CaFe3O5 [Cmcm, no. 63] / r2SCAN+U / V/N 11 Å³/atom; vs experimental value: volume 10.62 Å³/atom (diffraction)
Ca3La3Sb4 [I4mm, no. 107] / r²SCAN / computed band gap 0.0 eV
Cs4TlSbCl12 [P4/mmm, no. 123] / r2SCAN+rVV10 / heat of formation -1.7 eV atom⁻¹
MnCN2 [Pnnm, no. 58] / r²SCAN / calculated density 3.60 g/cm^3 / decomposition energy (negative if stable) 56 meV per atom / cohesive energy per atom 5.36 eV atom⁻¹
TiCrAl6 [P4/mmm, no. 123] / r²SCAN / calculated density 3.59 g/cm^3 / cohesive energy per atom 4.03 eV atom⁻¹ / DOS at the Fermi level 0.36 per eV per atom
KNaHg2Cl6 [Pmc21] / r2SCAN+rVV10 / computed band gap 2.8 eV
Rb2Fe4O9 [R-3m] / r²SCAN / heat of formation -1.4 eV atom⁻¹
Ba2LuBeO3(BO3) [R3m, no. 160] / r²SCAN / V/N 14 Å³/atom
ScMn2H4 [I41/a, no. 88] / r²SCAN / calculated density 4.39 g/cm^3 / decomposition energy (negative if stable) 81 meV per atom / cohesive energy per atom 3.11 eV atom⁻¹ / DOS at the Fermi level 0.27 per eV per atom
KCr2F6 [Fm-3m, no. 225] / r²SCAN / V/N 14 Å³/atom
UW3B6 [P-6m2] / r²SCAN (remark: the magnetic order is undecided) / maximum atomic magnetic moment μ_max 1.04 Bohr magnetons / volume magnetization μ0M 0.15 T / absolute DOS spin polarization at EF 3 % / E(lowest non-FM order) − E(FM) 2.4 meV per magnetic atom
KZnCrO3 [R3m, no. 160] / r²SCAN / heat of formation -2.0 eV atom⁻¹